Calculated properties

Crystal, Symmetry, System, Theory, Remark, Result, expt.
Ge3Si5, "R3m, #160", "aluminum dopant on a silicon site (Al(Si)) (site 4 of 5), 1 in 20", RPBE, -, theoretical maximum gap around the Fermi energy 0.544 eV; theoretical gap between the highest occupied and lowest unoccupied levels 0.000 eV, -
CdI2-type TiTe2, -, "isolated sheet, 1 layer", r2SCAN+D3(BJ)-ATM, -, energy of cleavage 0.34 J m-2, -
ZnMg3S4, "Pm-3m, #221", -, GGA-PBEsol, -, theoretical gap between the highest occupied and lowest unoccupied levels 0.027 eV, -
SnGeSb2Te3Se2, "Cm, #8", -, MACE-MPA-0 (machine-learned potential), -, formation energy -0.18 eV atom⁻¹, -
LiF, "I4/mmm, #139", "mercury dopant on a lithium site (Hg(Li)), under +0.5% of biaxial strain in the (001) plane, 1 in 16", GGA-PBE, -, net μ_spin per cell 1 Bohr magnetons; largest local spin magnetic moment μ_spin 0.220 Bohr magnetons, -
MoWS4, "P-3m1, #164", "iron dopant on a molybdenum site (Fe(Mo)), 1 in 8", PBE+D3(BJ), -, net μ_spin per cell 2 Bohr magnetons; largest local spin magnetic moment μ_spin 1.758 Bohr magnetons, -
MnP-type NiSi(001) surface, "Pnma, #62", 8.3 Å film, GGA-PBE, -, electronic DOS in a window of about ±0.2 eV centered on the Fermi energy 0.474 states/eV per atom, -
C49 ZrSi2(001) surface, -, 5.5 Å film, GGA-PBE, doubtful, electronic DOS in a window of about ±0.2 eV centered on the Fermi energy 0.474 states/eV per atom, -
AlTa, "R-3m, #166", -, GGA-PBE, -, formation energy -0.07 eV atom⁻¹, AlTa (phase not stated): formation enthalpy = -19.2 kcal/mol (298 K)
AlInCdO4, "R3m, #160", "neutral indium vacancy (V(In)), 28-atom cell", GGA-PBEsol, -, theoretical maximum gap around the Fermi energy 1.208 eV; theoretical gap between the highest occupied and lowest unoccupied levels 0.000 eV, -
Sn2SiGe3, "P3m1, #156", "neutral silicon vacancy (V(Si)) (next to 4 Sn), 36-atom cell", GGA-PBEsol, -, average outward relaxation of the first-neighbor shell around the defect -0.426 Å; largest atomic shift in the host crystal 0.596 Å, -
gamma-GaSe, "R3m, #160", "bromine dopant on a selenium site (Br(Se)) (site 2 of 2), under -1.5% of biaxial strain in the (0001) plane, 7.14% Br", optB88-vdW, doubtful, net μ_spin per cell 0.000 Bohr magnetons; largest local spin magnetic moment μ_spin 0.000 Bohr magnetons, -
Cs6OBr3Cl, "R-3c, #167", -, GGA-PBEsol, doubtful, hole effective mass mh* harmonically averaged over directions 7.105 m_e, -
HfWS4, "P-6m2, #187", "phosphorus dopant on a sulfur site (P(S)) (next to 3 Hf), 6.25% P", rev-vdW-DF2, doubtful, electronic DOS in a window of about ±0.4 eV centered on the Fermi energy 0.213 states/eV per atom, -
GaB2As3(100) surface, "Imm2, #44", 5.4 Å film, r²SCAN, -, EA 5.32 eV, -
wurtzite AlSb(10-10) surface, -, 3.8 Å film, SCAN, -, theoretical band gap 2.06 eV, bulk AlSb (F-43m): band gap = 1.6 eV